Simulation summary

* orthorhombic Pb5C4Ge (Imm2, orthorhombic): DFT-PBEsol E_form 1.29 eV/atom
* rhombohedral In2MgAs2 (R-3m, rhombohedral): DFT-PBE E_form -0.27 eV/atom
* antifluorite dilithium telluride: DFT-r2SCAN unit-cell edge length a 6.499 Å, density 3.423 g/cm3, average nearest-neighbour interatomic distance 2.814 Å; vs experimental value: a = 6.52 Å (anti-fluorite, 298 K), density = 3.39 g/cm³ (fluorite, X-ray)
* tetragonal Cd2SeTe (P4/mmm, tetragonal), under 1.5 GPa: DFT-PBEsol cell volume per atom 24.3 Å^3/atom
* rhombohedral Sn2ZnCdO6 (R3, rhombohedral), -0.5% axial strain in the [11-20] direction: DFT-r2SCAN cell volume per atom 12.2 Å^3/atom
* 2H delafossite copper aluminum dioxide, under 4 GPa: DFT-PBE mean clamped-ion dielectric constant 5.731; vs experimental value: CuAlO2 (R-3m) at ambient pressure: electronic permittivity = 5.1 (single crystal, in the basal plane, fit to refractive-index dispersion from interference fringes)
* SrCo2As2 (I4/mmm): DFT-PBE density 6.419 g/cm3, average nearest-neighbour interatomic distance 2.520 Å, unit-cell edge length a 3.979 Å, lattice constant c 11.61 Å, Co-site bond length averaged over the 4 nearest neighbours 2.329 Å; vs experimental value: a = 3.947, c = 11.773 Å (ThCr2Si2-type body-centred tetragonal, diffraction)
* h-BN (P63/mmc), -1% biaxial strain in the (0001) plane: rev-vdW-DF2 (remark: doubtful) hole eff. mass (directional harmonic avg.) 1.134 m₀
* cubic platinum (Pt) (Im-3m, cubic): DFT-r2SCAN (remark: doubtful) structural energy difference ΔE relative to the fcc phase 103.5 meV/atom
* Ru4Ge3Si (R3), -1.5% biaxial strain in the (0001) plane: SCAN calculated smallest direct gap 0.316 eV
* orthorhombic Cd2SbVAs4 (Pmm2, orthorhombic): PET-OMAD-S+D3(BJ) (machine-learned potential) E_form 0.21 eV/atom
* monoclinic AlGaIn4As5P (Cm, monoclinic): DFT-PBE cell volume per atom 27.0 Å^3/atom
* cubic TiSnBa2O6 (Fm-3m, cubic), +2% axial strain in the [001] direction: WC calculated smallest direct gap 2.727 eV
* orthorhombic Rh3FeAsP2 (Pnma, orthorhombic): DFT-PBE maximum site-projected spin moment 0.000 μ_B
* tetragonal ZrHf3O8 (I-42m, tetragonal), -2.4% (100) biaxial strain: DFT-PBE (remark: doubtful) hole eff. mass (directional harmonic avg.) 1.105 m₀, strain energy per atom 17.98 meV/atom
* Sr3CuFe2O6 (P4/mmm), +1.6% biaxial strain in the (001) plane, other dimensions held: PET-OMat-S (machine-learned potential) strain energy per atom 6.499 meV/atom, mean in-plane stress σ_∥ (positive = tensile) 4.518 GPa
* hexagonal SnRh (P63/mmc, hexagonal), constrained to the PtSn lattice: DFT-r2SCAN calculated bandgap energy 0.00 eV
* L10 CuNi (P4/mmm, tetragonal): DFT (LDA) calculated bandgap energy 0.00 eV
* tetragonal MnSc2S4Cl2 (I4/mmm, tetragonal), [110], [001] shear strain component = +1.5%: DFT-PBE (remark: doubtful: the average over energy may be far from the value at the Fermi level itself, and can even change the other way) spin polarization near the Fermi level 93.76 %
* monoclinic PtVTe4 (P2/m, monoclinic): DFT (LDA) net magnetization 0.24 μB per atom
* tetragonal Zr3Hf2O10 (I4/mmm, tetragonal), +1% (001) biaxial strain: DFT-PBEsol cell volume per atom 10.9 Å^3/atom
* In2BAlN4 (Pm): DFT-PBEsol density 5.744 g/cm3, average nearest-neighbour interatomic distance 1.782 Å, unit-cell edge length a 5.449 Å, cell length b 3.240 Å, lattice constant c 5.595 Å, lattice parameter β (conventional cell) 108.8 °
* hexagonal AlB7N8 (P-6m2, hexagonal), under 3 GPa: PBE+D3(BJ) cell volume per atom 9.2 Å^3/atom
* Mo3Se4, two-dimensional (2D) nanosheet: DFT-PBEsol average DOS within approximately ±0.2 eV of the Fermi level 0.562 states/eV per atom